{"compound": "GdScO3", "space_group": "Pnma", "system": "uniaxially strained by -3% along [001], zero transverse strain", "method": "MACE-MPA-0 (machine-learned potential)", "remark": "without LO-TO splitting", "top optical phonon [cm-1]": 656, "measured": "unstrained GdScO3 (Pnma): highest zone-centre phonon = 669 cm⁻¹ (single crystal, polarized Raman scattering at room temperature)"}
{"compound": "Hf2TiInC", "space_group": "P4/mmm", "method": "PET-OMat-S (machine-learned potential)", "bulk modulus [GPa]": 142}
{"compound": "ZrSnSi2CGe3", "space_group": "Cm", "method": "DFT (r2SCAN)", "density [g/cm³]": 5.086, "mean distance to the nearest neighbour [Å]": 2.235, "lattice constant a [Å]": 13.58, "lattice constant b [Å]": 3.872, "lattice constant c [Å]": 6.218, "β of the conventional cell [°]": 97.78}
{"compound": "V3CuN", "space_group": "Pm-3m", "method": "LAK", "energy of formation [eV/atom]": -0.5}
{"compound": "Mg2Cd3S5", "space_group": "Imm2", "system": "under biaxial strain of +2% in the (100) plane, other dimensions fixed", "method": "hybrid DFT (HSE06)", "calculated band gap [eV]": 2.6}
{"compound": "TaRhRu2", "space_group": "I-4m2", "system": "with the lattice vectors of TaRhCu2", "method": "DFT (r2SCAN)", "remark": "doubtful", "electron-phonon coupling constant λ": 0.517}
{"compound": "Pb2CGe", "space_group": "R3m", "method": "DFT (r2SCAN)", "volume [Å³/atom]": 25}
{"compound": "TiSe2I2", "space_group": "C2/m", "system": "on the lattice of ZrSe2I2", "method": "GAM", "calculated smallest direct gap [eV]": 0.670}
{"compound": "Ba2HgO2Cl2", "space_group": "C2/m", "method": "GW (G0W0 from PBE)", "calculated smallest direct gap [eV]": 5.799}
{"compound": "Sc3FeRh2", "space_group": "P4/mmm", "method": "DFT (r2SCAN)", "remark": "doubtful", "volume [Å³/atom]": 17}
{"compound": "HgZn2S2Te", "space_group": "P3m1", "method": "HISS", "calculated band gap [eV]": 1.1}
{"compound": "Sc2GaAl", "space_group": "Pmma", "method": "BEEF-vdW", "calculated band gap [eV]": 0.0}
{"compound": "In3GaP2As2", "space_group": "Amm2", "system": "+2.25% shear deformation between [100] and [010]", "method": "hybrid DFT (HSE06)", "calculated band gap [eV]": 0.8}
{"compound": "GaSe", "space_group": "P63/mmc", "system": "with the lattice vectors of GaS", "method": "r²SCAN+D3(BJ)-ATM", "calculated smallest direct gap [eV]": 2.333, "measured": "unstrained GaSe (P63/mmc): smallest direct gap = 1.97 eV (powder, diffuse reflectance)"}
{"compound": "Cs2SeF4Cl2", "space_group": "I4/m", "method": "DFT (r2SCAN)", "static permittivity": 7}
{"compound": "Ti2SeO", "space_group": "P-62m", "method": "DFT (r2SCAN)", "energy of formation [eV/atom]": -1.5}
{"compound": "rutile SnO2", "space_group": "P42/mnm", "method": "DD-r²SCANH", "calculated band gap [eV]": 3.7, "measured": "band gap = 3.7 eV (n-type)"}
{"compound": "CaB2SiO6", "space_group": "R-3", "method": "HSE06+BSE", "binding energy of the lowest direct exciton [eV]": 1.434, "energy of the lowest bright exciton [eV]": 7.026, "refractive index at 589 nm with excitons": 1.783}
{"compound": "MnTe2", "space_group": "P-3m1", "system": "with the lattice vectors of VTe2", "method": "PBEsol+DMFT", "largest lasting moment of a d shell in the paramagnet [μB]": 3.172, "largest instantaneous moment of a d shell [μB]": 3.397}
{"compound": "Rb2SeBr4I2", "space_group": "C2/m", "method": "DFT (r2SCAN)", "energy of formation [eV/atom]": -1.1}
{"compound": "TaNb2", "space_group": "Cmmm", "method": "HISS+SOC", "density of states within about 0.2 eV of the Fermi level [states/eV per atom]": 1.129}
{"compound": "Au2Ga2Se3Te", "space_group": "C2", "method": "DFT (r2SCAN)", "remark": "without LO-TO splitting", "top optical phonon [cm-1]": 237}
{"compound": "HfTiMo2", "space_group": "Fm-3m", "method": "DFT-PBEsol", "phonon-limited resistivity at 300 K [μΩ cm]": 25}
{"compound": "NaLiBe2Sb2", "space_group": "P-3m1", "method": "DFT-PBEsol", "energy of formation [eV/atom]": -0.2}